Simulation summary

1. wurtzite mercury telluride, point defect V_Hg^0, Hg-rich environment, 36 atoms per supercell: r²SCAN formation enthalpy 1.5 eV
2. Pt2GeSi [Pmc21]: PBEsol average DOS within approximately ±0.4 eV of the Fermi level 0.252 states/eV per atom
3. BeZnO2 [I-42d], (110) surface plane, 4.6 Å thick: LDA (remark: doubtful: it includes the strain energy of another functional's geometry) surface energy γ 1.8 J/m2
4. HfZr5N6 [Pmmm], point defect O_N (site 4 of 4), 1/12 substitution: AM05 average DOS within approximately ±0.4 eV of the Fermi level 0.316 states/eV per atom
5. PbO (lead(II) oxide) [Pmn21], nanosheet, 2-layer: HSE06@PBE computed smallest direct gap 3.049 eV [expt.: bulk PbO (P4/nmm): smallest direct gap 2.84 eV (300 K, optical absorption)]
6. Ni2GeSi [Pmc21]: PET-OMat-S (machine-learned potential) (remark: without LO-TO splitting) highest optical phonon frequency at Γ 362 1/cm
7. AlTaTe4 [P2/m], sheet, 1 layer: LDA (VWN) (remark: doubtful: the k-mesh, or the interpolation on it, may be too coarse) average DOS within approximately ±0.2 eV of the Fermi level 0.279 states/eV per atom
8. TiCl3 (titanium trichloride), nanosheet: PBE cell length a 6.135 Å, vertical height h between the lowest and highest atoms 2.804 Å
9. alpha-Sr2VO4 [I4/mmm], (001) surface plane, 12.6 Å thick: r²SCAN WF 2.0 eV
10. Nb2CN [P-3m1], neutral C-on-N antisite, under +2% of biaxial strain in the (0001) plane, 36-atom cell, from the pure elements: WC (remark: doubtful: it includes the strain energy of another functional's geometry) formation enthalpy 1.6 eV
11. HfZr4C2N3 [Cm], B substituting for C (next to 2 Hf and 4 Zr), 1 in 6: PBEsol (remark: doubtful: it includes the strain energy of another functional's geometry) ΔE_sub 0.9 eV
12. YNi2B2C [I4/mmm]: PBE cell length a 3.545 Å, length of lattice vector c 10.40 Å [expt.: a = 3.526 Å (298 K)]
13. ZrSn3Se8 [P-3m1]: optB88-vdW bulk modulus B 32 GPa
14. CdIn3 [P63/mmc], (0001) surface, 8.1 Å film: PBE (remark: doubtful) N(EF) 0.646 states/eV per atom
15. PtMoSe3Te [P3m1], point defect Te_Pt^0, 24 atoms/cell: rev-vdW-DF2 average nearest-neighbor outward relaxation at the defect site 0.202 Å, max. displacement of host atoms 0.205 Å
16. Te (tellurium), thin film exposing the (10-11) face, slab thickness of about 15 Å: PBEsol computed VBM–CBM gap 0.0 eV